With r²SCAN, we obtain for Sr2CeHfO6 (P21/c) a distance to the next valence band of 0.00 eV.
Calculations on BaCaCuO3 (C2/m, #12) with r²SCAN yield an elastic constant (C44) of 43.6 GPa, an elastic constant (C55) of 46.1 GPa, an elastic constant (C66) of 67.5 GPa, an elastic constant (C15) of 16.1 GPa, an elastic constant (C25) of 7.1 GPa and an elastic constant (C35) of -1.8 GPa.
With HSE06, we obtain for Mn3O4 (I41/a) a sizes of the largest moments within atomic spheres (Mn) of 4.07 μB. In the lab, Mn3O4 (I41/amd) shows an ordered moment of 4.2 μB (give or take 0.1, for Mn²⁺ on the tetrahedral site, the largest, at 10 K, by neutron diffraction, on a powder of the natural mineral).
With r²SCAN, we obtain for Ce2PoO2 (I4/mmm, #139) a mean Bader basin volume (Ce) of 19.9 Å³, a mean Bader basin volume (Po) of 44.6 Å³ and a mean Bader basin volume (O) of 13.6 Å³.